First-principles data

| Formula | Symmetry | System | observed | Functional | Remark | Result |
|---|---|---|---|---|---|---|
| ordered Sc₀.₅Al₀.₅N | P3m1 | pressure: 5 GPa | - | PBEsol | - | calculated direct gap Eg,dir 3.299 eV |
| PtGe2 | P6/mmm | - | - | PET-OMAD-S (machine-learned potential) | - | E_f 0.21 eV per atom |
| 2H-CuAlO₂ | P6₃/mmc | -1.2% equibiaxial strain in (0001) | unstrained CuAlO2 (P63/mmc): volume = 9.99 Å³/atom (diffraction) | PBEsol | - | average volume per atom 9.7 A^3/atom |
| pyrochlore Y₂Mn₂O₇ | - | -0.75% equibiaxial strain in (001) | unstrained Y2Mn2O7 (Fd-3m): volume = 11.03 Å³/atom (diffraction) | SevenNet-l3i5 (machine-learned potential) | - | average volume per atom 11.5 A^3/atom |
| Cd2ZnSe3 | I-4m2 | - | Cd2ZnSe3 (alloy, P63mc): band gap = 1.99 eV (295 K, photoluminescence) | PBE0@PBE | - | calculated band-gap energy 2.16 eV |
| MgZnSiO4 | I212121 | - | - | rigid-ion Morse (force field) | - | GH 38.27 GPa; Hill-averaged Young's modulus 104.6 GPa; Hill-averaged Poisson ratio 0.366; longitudinal wave velocity of the polycrystalline aggregate 6.941 km/s; transverse wave speed cT in a polycrystalline solid 3.190 km/s; Debye temperature ΘD from the average sound velocity 474.6 K |
| ordered Ge₀.₂₅Si₀.₇₅ | P3m1 | pressure: 0.5 GPa | - | PBEsol | doubtful: the gap is so narrow that the bands may be inverted | average electron effective mass 0.27 m₀ |
| MgSeO₄ | Cmcm | - | - | PET-OMat-S (machine-learned potential) | - | average volume per atom 12.8 A^3/atom |
| Ti₂IrNiSi₂ | Pmn2₁ | +1.5% equibiaxial strain in (100) | - | CHGNet 0.3.0 (machine-learned potential) | - | average volume per atom 14.1 A^3/atom |
| KTi₂CP | P4mm | - | - | PBEsol | without LO-TO splitting | highest Γ-point phonon frequency 593 cm⁻¹ |
| PbHfSi3O9 | P-6c2 | - | - | SCAN | - | orientationally averaged effective hole mass (harmonic average) 1.142 m₀ |
| Cd₄SSe₂Te | P3m1 | -1% equibiaxial strain in (0001) | - | r²SCAN | - | average volume per atom 29.2 A^3/atom |
| Fe2CoMn | R-3m | - | - | PET-OMat-S (machine-learned potential) | without LO-TO splitting | highest Γ-point phonon frequency 270 cm⁻¹ |
| Tl₂Y₂S₃O | Pm | - | - | PBEsol | - | E_f -1.75 eV per atom |
| tetragonal CrB | I4₁/amd | [110]–[001] shear strain: +2.25% | - | PBEsol | - | DOS within ~0.2 eV of EF 0.530 states/eV per atom; strain-induced change in total energy 3.114 meV/atom; stress in shear 5.450 GPa |
| alpha-Hf | - | - | - | LDA | - | DOS within ~0.2 eV of EF 0.812 states/eV per atom |
| Au₅PdSn₂ | Pmm2 | - | - | LDA | - | average volume per atom 17.8 A^3/atom |
| Ge₃Hf₃N₈ | Pm | - | - | PET-MAD-S 1.6 (machine-learned potential) | - | average volume per atom 14.2 A^3/atom |
| Fe₄BiP | P4mm | - | - | PBE | - | average volume per atom 14.4 A^3/atom |
| BaAl₂HfO₆ | P4/mmm | - | - | LAK | - | average electron effective mass 0.60 m₀ |
| alpha-CsSnBr₃ | - | - | - | PBE | - | bulk modulus B 19 GPa |
| cubic SrTiO₃ | - | - | smallest direct gap = 3.75 eV (cubic perovskite) | GW (G0W0@PBEsol) | - | calculated direct gap Eg,dir 3.704 eV |
| Ba₃Si₂ | P4₃2₁2 | - | - | PET-OMAD-S (machine-learned potential) | - | single-crystal elastic constant C44 20.61 GPa; Hill-averaged Poisson ratio 0.277; longitudinal wave velocity of the polycrystalline aggregate 3.315 km/s; transverse wave speed cT in a polycrystalline solid 1.841 km/s; Debye temperature ΘD from the average sound velocity 192.4 K |
| YGaAl₂O₆ | R3 | - | - | PBE | - | average volume per atom 10.3 A^3/atom |